Task: estimate the PBEsol result for europium zinc phosphide (EuZn2P2) in P-3m1.
Answer: longitudinal elastic wave velocity 4.73 km/s, shear-wave speed 2.72 km/s and Debye temperature (Θ_D) 336 K

Q: What does DD-RSH-CAM give for Pr3Ga3Ge2O10S3 in P-62c (on the r2SCAN structure) (remark: 4f levels left out)?
A: The calculated bandgap energy is 5.64 eV.

Q: What does r2SCAN0 give for barium samarium zinc oxide (BaSm2ZnO5) in Pnma (remark: of the electrons alone, at long wavelengths)?
A: The RI is 1.97 and the birefringence is 0.0211.

Task: estimate the B3LYP result for monoclinic GaTe in C2/m (remark: it relaxed far from the starting structure).
Answer: electronic contribution to the dielectric constant 4.97
As measured, it has an electronic permittivity of 6.2.

Q: What does MS2 give for PbO-type iron(II) telluride?
A: The calculated bandgap energy is 0.00 eV.

Q: What does rev-vdW-DF2 give for D03 Fe3Ga in Fm-3m?
A: The m_spin(Fe) is 2.42 μB.
Measurements on Fe3Ga (Fm-3m) find an ordered moment of 1.7 μB (for Fe).

Q: What does r2SCAN, Reuss's bound, as under hydrostatic pressure give for tetragonal zircon BiVO4 in I41/amd?
A: The bulk modulus is 120 GPa.
As measured, BiVO4 (C2/c) has a bulk modulus of 150 GPa.

Task: estimate the HSE06 result for Bi4O3(BO3)2 in P21/c.
Answer: calculated bandgap energy 4.09 eV
When it is measured, the band gap is 3.02 eV.

Task: estimate the HSEsol result for Y-124 (Ba2YCu4O8) in Cmmm.
Answer: net magnetic moment μ 0.07 Bohr magnetons per atom

Q: What does r2SCAN+rVV10 give for Ba(IO3)2·H2O in C2/c?
A: The V/N is 14.5 Å3/atom.
Experimentally, it has a volume of 14.91 Å³/atom (diffraction).

Q: What does HSEsol give for Ag in Fm-3m?
A: The bulk modulus is 109 GPa.
When it is measured, the bulk modulus is 103.6 GPa.

Task: estimate the r2SCAN+U result for rock-salt cobalt monoxide in Fm-3m.
Answer: V/N 9.7 Å3/atom
Measurements on it find a volume of 9.71 Å³/atom (diffraction).